DFT results

formula; symmetry; case; functional; mean atomic volume [Å³/atom]; experimental value
Rh₃Zn; P6₃/mmc; -; r²SCAN+SOC; 13.7; -
GaAlTe₃; R3c; -; r2SCAN; 27.4; -
Ag₃H₂F; I4/mmm; -; SevenNet-0 (machine-learned potential); 12.8; -
K2ThCl4IBr; Cm; -; r2SCAN; 35.9; -
HfZn₅; Cmmm; -; PET-MAD-S 1.6 (machine-learned potential); 15.4; -
L12 LaPb₃; Pm3̄m; -; PBEsol; 29.1; volume 30.16 Å³/atom (diffraction)
SrCu2SiS3Se; P1; -; PBEsol; 20.5; -
LaCuSb; P6₃/mmc; -; optB88-vdW; 24.9; -
perovskite Ti₃AlC; -; uniaxially strained by +1.5% along [110]; SevenNet-l3i5 (machine-learned potential); 14.7; -
Ba₂C₃; Pnnm; -; PBEsol; 22.5; -
TaNi5; P-62m; -; r2SCAN; 11.5; -
VCr2S6; P-31m; -; r²SCAN+rVV10; 17.5; -
ReNi2; Cmcm; -; LDA; 11.4; -
V₃B₄; Immm; uniaxially strained by -1% along [100]; PBEsol; 8.3; unstrained V3B4 (Immm): volume 8.52 Å³/atom (diffraction)
AlHfPd₂; P4/mmm; -; PBEsol; 15.6; -
CuAlSe₂; P4₂/m; -; PBEsol; 24.7; CuAlSe2 (I-42d): volume 21.54 Å³/atom (diffraction)